Simulation summary

PBEsol gives V₉Ti₂Re (space group No. 65) (+2% biaxial strain in the (010) plane) a volume of 13.7 Å³/atom.
PET-MAD-S 1.6 (machine-learned potential) gives Na₂YBiSe₄ (space group No. 10) a volume of 26.4 Å³/atom.
PET-OMat-S (machine-learned potential) gives Y₆Zn₃AlGa₂ (space group No. 71) (+2.4% uniaxial strain along [001]) a volume of 23.2 Å³/atom.
r2SCAN+SOC predicts that Ir2PdGe3 (space group P4/mmm) has a volume of 14.9 Å³/atom.
WC gives CaZrN2 (space group R-3m) (at 8 GPa) a volume of 12.6 Å³/atom.
optPBE-vdW gives VPd (space group No. 51) (+1.5% uniaxial strain along [100]) a volume of 14.4 Å³/atom.
r²SCAN predicts that InTaSe₄ (space group No. 13) has a volume of 25.0 Å³/atom.
MACE-MPA-0 (machine-learned potential) gives ordered Sn₀.₆Si₀.₃Ge₀.₁ (space group No. 160) (+0.5% uniaxial strain along [11-20]) a volume of 29.1 Å³/atom.
LDA predicts that HgCd3S2Te2 (space group P3m1) has a volume of 28.6 Å³/atom.
Stillinger-Weber (force field) gives ordered Cd₀.₈Hg₀.₂Te (space group No. 82) a volume of 33.9 Å³/atom.
PBEsol+D3 predicts that Sr₂AsCl (space group No. 166) (+3% biaxial strain in the (0001) plane) has a volume of 30.0 Å³/atom.
PBEsol gives hcp scandium (space group No. 194) a volume of 23.6 Å³/atom. As measured, it has a volume of 24.97 Å³/atom (diffraction).